Simulation summary

| Crystal | Space group | System | Functional | Remark | Result | measured |
|---|---|---|---|---|---|---|
| NaIn2PSe2 | I-4m2, no. 119 | (001) slab | r²SCAN+rVV10 | - | γ_surf 0.47 J m-2 | - |
| Tb2Ni2Al | Immm | (011) surface, no spin | r²SCAN | - | electron work function 2.86 eV | - |
| spinel Cu2GeO4 | I41/amd, no. 141 | - | r²SCAN | - | site magnetic moment (max.) 0.67 μ_B; saturation magnetization 0.00 T; min(E_non-FM) − EFM -22 meV per magnetic atom | ordered moment = 0.89 μB (for Cu, 2 K, neutron powder diffraction) |
| Ti6GeN | R-3m, no. 166 | - | r²SCAN | - | bulk modulus 148 GPa | - |
| Cs2HfW3O12 | R-3m, no. 166 | - | r²SCAN | - | V/N 15.7 Å³ per atom | - |
| PrNiB4 | I4/mmm, no. 139 | - | r²SCAN | - | density 6.28 g/cm3; energy above the convex hull of competing phases -2 meV atom⁻¹; density of states at the Fermi level 0.31 per eV per atom | - |
| Mn8Al19 | Cm, no. 8 | ISPIN = 1 | r²SCAN | - | density 4.23 g/cm3; cohesion energy 3.55 eV atom⁻¹; density of states at the Fermi level 0.633 per eV per atom | - |
| ErCu6Al6 | Immm, no. 71 | - | r²SCAN | - | V/N 14.2 Å³ per atom | - |
| Sr2CaWO6 | I4/m, no. 87 | - | r²SCAN+rVV10 | - | V/N 13.7 Å³ per atom | Sr2CaWO6 (P21/c): volume = 13.84 Å³/atom (293 K, diffraction) |
| PbLa16Ni7Ir8O48 | P-1, no. 2 | - | r²SCAN+U | - | formation enthalpy -2.47 eV atom⁻¹ | - |
| NaCd2InTe4 | I-42m, no. 121 | - | HSE | - | computed band-gap energy 1.76 eV | - |
| ordered HgSe0.875S0.125 | F-43m, no. 216 | - | r²SCAN | - | shear modulus 13 GPa; E 36 GPa | - |
| Y3N2 | P-3m1, no. 164 | - | r²SCAN+D4 | - | formation enthalpy -1.59 eV atom⁻¹ | - |
| KLi3SiO4 | I4/m, no. 87 | (110) slab | r²SCAN | - | γ_surf 0.67 J m-2 | - |
| SnBr2F2 | C2/c, no. 15 | - | HSE | - | computed direct gap Eg^dir 3.69 eV; computed electronic band gap Eg with SOC included 3.60 eV | - |
| LiGa5 | P6/mmm, no. 191 | (10-10) slab | r²SCAN+rVV10 | perhaps lowered by a distortion | γ_surf 0.30 J m-2 | - |
| Ni2Si3 | P63/mmc, no. 194 | - | r²SCAN | - | V/N 12.8 Å³ per atom | - |
| CaSO4 | Cmcm, no. 63 | - | a hybrid's calculation of manganese's light (HSE06 ΔSCF on r²SCAN+U's structure, scaled to measurement) | - | emission energy Eem of Mn²⁺ 2.194 eV | - |
| BiIn31N32 | Pm-3m, no. 221 | - | r²SCANh | - | V/N 12.6 Å³ per atom | - |
| Th2OsSi2 | C2/m, no. 12 | - | r²SCAN+rVV10 | - | density 10.72 g/cm3; energy above the convex hull of competing phases 28 meV atom⁻¹; cohesion energy 6.91 eV atom⁻¹; density of states at the Fermi level 0.44 per eV per atom | - |
| NbPt8 | I4/mmm, no. 139 | (100) slab | r²SCAN | - | electron work function 5.32 eV | - |
| Sn5Se7 | C2/m | (100) surface | r²SCAN | - | γ_surf 0.14 J m-2 | - |
| orthorhombic AgInS2 | - | point defect Pd(In) | the study of a defect (r²SCAN, against HSE06's band edges) | - | defect formation energy at mid-gap under the most favorable growth conditions 1.66 eV | - |
| BaZn(BO3)F | P-6, no. 174 | (11-22) slab | r²SCAN+rVV10 | a learned potential puts a cut that couldn't be used 0.19 J/m² lower | semilocal EA 1.90 eV; ionisation potential from a semi-local functional 6.08 eV | - |